Simulation summary

PBEsol+DMFT at 600 K with a fixed double counting, paramagnetic run on tetragonal Ti8MnPd3In4 in P4/mmm, double counting: fixed, bands: pbesol, kelvin: 600 finished: DMFT gap in the paramagnetic phase = 0.0 eV, DMFT mass enhancement 1/Z = 1.33, Sommerfeld coefficient γ per formula unit from DMFT = 62.7 mJ/(mol K²), long-time local moment from DMFT = 0.33 μB, instantaneous on-site magnetic moment m_inst (DMFT) = 2.03 μB
r2SCAN meta-GGA run on orthorhombic TaRu16Si15 in Pmmm finished: shear modulus of elasticity = 127 GPa, elastic modulus = 332 GPa
r2SCAN+rVV10 run on SiSe in P1 finished: magnetic moment per atom = 0.0 μ_B/atom
DFT (PBEsol) run on ScCoPdSn in P4/nmm finished: magnetic moment per atom = 0.0 μ_B/atom
r2SCAN meta-GGA run on monoclinic Ca2RhSi in P2_1/m finished: calculated bandgap energy = 0.0 eV
r2SCAN+rVV10 run on monoclinic HgAs4 in P2_1/c finished: calculated bandgap energy = 0.3 eV
r2SCAN meta-GGA run on L12 Fe3Ga(111) surface in Pm-3m finished: E_vac − EF = 4.7 eV
r2SCAN+rVV10 run on monoclinic LuAg3Br6 in P2/m finished: enthalpy of formation = -1.1 eV/atom
r2SCAN meta-GGA run on tetragonal FePd(112) surface in I4_1/amd finished: surface energy γ = 1.7 J m-2
r2SCAN+U run on monoclinic WO2 in P2_1/c finished: shear modulus of elasticity = 104 GPa, elastic modulus = 273 GPa
HSE06 hybrid DFT run on cubic HgCoF6 in Fm-3m finished: V/N = 17 A^3/atom
r2SCAN meta-GGA run on AgHg6InSi4O4F24 in C2, (11-3) surface finished: surface energy γ = 0.4 J m-2
r2SCAN meta-GGA run on orthorhombic Fe2AlIrO6 in Pnnm finished: maximum atomic magnetic moment μ_max = 3.50 μB, magnetization = 0.00 T, energetic preference for ferromagnetism over the lowest-lying alternative ordering = -344 meV per magnetic atom
r2SCAN meta-GGA run on orthorhombic NbV3Pd8 in Pmmm finished: shear modulus of elasticity = 76 GPa, elastic modulus = 201 GPa
r2SCAN meta-GGA run on orthorhombic Sc4BN5 in Pca2_1 finished: enthalpy of formation = -1.9 eV/atom
r2SCAN+U+rVV10 run on monoclinic TiO(SO3) in P2_1/c finished: V/N = 13 A^3/atom
r2SCAN meta-GGA run on CsMnIrH6 in P212121 finished: calculated minimum direct energy gap = 2.62 eV
r2SCAN+U run on orthorhombic CoFeVO5 in Pnma finished: bulk modulus = 115 GPa
r2SCAN meta-GGA run on mullite-type Bi2Fe4O9 finished: bulk modulus = 89 GPa; vs lab value: bulk modulus = 74 GPa (X-ray diffraction in a diamond anvil cell)
r2SCAN meta-GGA run on orthorhombic Sc2WO5 in Pmm2 finished: calculated density = 5.78 g/cm³, energy above the lowest-energy combination of other phases = 265 meV per atom, E_coh = 6.73 eV/atom, Fermi-level density of states = 0.26 per eV per atom
r2SCAN meta-GGA run on hexagonal WMo2N6 in P6_3/mmc finished: calculated density = 8.96 g/cm³, energy above the lowest-energy combination of other phases = 58 meV per atom, E_coh = 5.72 eV/atom
r2SCAN meta-GGA run on tetragonal NdMn2GeSi in I4mm finished: calculated density = 6.41 g/cm³, energy above the lowest-energy combination of other phases = 2 meV per atom, Fermi-level density of states = 0.49 per eV per atom
r2SCAN meta-GGA run on orthorhombic ScRh3Ge in Pnma finished: magnetic moment per atom = 0.0 μ_B/atom
r2SCAN meta-GGA run on trigonal Be5BO5N in P3m1 finished: bulk modulus = 249 GPa
r2SCAN+rVV10 run on GaAl2MoTe6 in P1 finished: calculated density = 5.39 g/cm³, energy above the lowest-energy combination of other phases = 42 meV per atom, E_coh = 3.55 eV/atom
r2SCAN meta-GGA run on trigonal Zr4Mn7Be in P-3m1 finished: calculated density = 6.50 g/cm³, energy above the lowest-energy combination of other phases = 43 meV per atom, E_coh = 4.23 eV/atom, Fermi-level density of states = 0.73 per eV per atom
r2SCAN+rVV10 run on Ba3SiO in Pnma, (100) surface finished: ionisation energy = 1.8 eV
r2SCAN+rVV10 run on tetragonal Zn2Sc2S5 in I4/mmm finished: calculated minimum direct energy gap = 0.43 eV
r2SCAN meta-GGA run on orthorhombic Sr3ZrSe5 in Fmmm finished: enthalpy of formation = -2.1 eV/atom
r2SCAN+U run on triclinic Fe9V3O16 in P1 (remark: the magnetic order is undecided) finished: magnetic moment per atom = 0.8 μ_B/atom
r2SCAN+rVV10 run on orthorhombic VSiAs in Pnma finished: magnetic moment per atom = 0.0 μ_B/atom
HSE06 hybrid DFT run on Cs4CuGaTe4 in Pban finished: calculated minimum direct energy gap = 2.38 eV